Simulation summary

| Crystal | Symmetry | System | Functional | Remark | Theoretical band gap [eV] | observed |
|---|---|---|---|---|---|---|
| Al2In2N2PAs | Cm, #8 | - | DFT-LDA | - | 0.00 | - |
| zinc-blende InP | F-43m, #216 | +1.6% uniaxial strain along [110] | OFR2 | - | 0.66 | unstrained InP (zincblende, F-43m): band gap = 1.42 eV (0 K) |
| KScO2 | P63/mmc | on the lattice of RbScO2 | HSE06 hybrid DFT | - | 5.30 | - |
| MgGeN2 | R3m, #160 | - | HSE06 hybrid DFT | - | 1.47 | MgGeN2 (Pna21): band gap = 4.28 eV (film, optical transmittance) |
| Ba2GaSbO6 | Fm-3m | - | HSE06 hybrid DFT | - | 2.26 | - |
| LiAlO2 | R-3m | - | TM | - | 3.74 | - |
| Sr2PbSnO | P4/mmm, #123 | - | r2SCAN meta-GGA | - | 0.00 | - |
| AgAl3 | C2/c, #15 | on the lattice of CuAl3 | HISS | - | 0.00 | - |
| Mg3Cd3S5Se | P3m1 | - | r2SCAN meta-GGA | - | 2.19 | - |
| Ir3P3I5Cl | P31m, #157 | - | vdW-DF2 | doubtful: the gap is so narrow that the bands may be crossed or inverted | 0.02 | - |
| Sc2As | P4/nmm, #129 | - | HSE06 hybrid DFT | - | 0.00 | - |
| MgZn5S5Se | Cm, #8 | - | HSE06 hybrid DFT | - | 3.20 | - |
| Ta2RuAl | Immm, #71 | - | HSE06 hybrid DFT | - | 0.00 | - |
| HgZnS2 | I-42d, #122 | - | HSE06 hybrid DFT | - | 1.61 | - |
| InBiO2 | P63/mmc | -3.6% biaxial strain in the (11-20) plane | HSE06 hybrid DFT | - | 0.00 | - |
| NiAg3 | Pm-3m, #221 | - | r2SCAN+SOC | - | 0.00 | - |
| Zr2Ni2Sn | Cmmm, #65 | -0.75% biaxial strain in the (010) plane | PBEsol+DMFT | - | 0.00 | - |
| A-type La2O3 | - | - | r2SCAN meta-GGA | - | 4.24 | band gap = 5.34 eV (optical spectra) |
| Mg2Cu3S4Te | R3m, #160 | +1.5% uniaxial strain along [0001] | HSE06 hybrid DFT | - | 0.00 | - |
| NaAcPb2S4 | I4/mmm | - | HSE06 hybrid DFT | - | 1.44 | - |
| PtSnSb | Pmn2_1, #31 | - | HSE06 hybrid DFT | - | 0.00 | - |
| AgCuAl2 | I4/mmm, #139 | - | DFT-LDA | - | 0.00 | - |
| Hg2ZnSSe2 | Imm2, #44 | - | r2SCAN+SOC | doubtful: the gap is so narrow that the bands may be crossed or inverted | 0.06 | - |
| MgZn7S6Se2 | P3m1 | on the lattice of CdZn7S6Se2 | r2SCAN meta-GGA | - | 2.09 | - |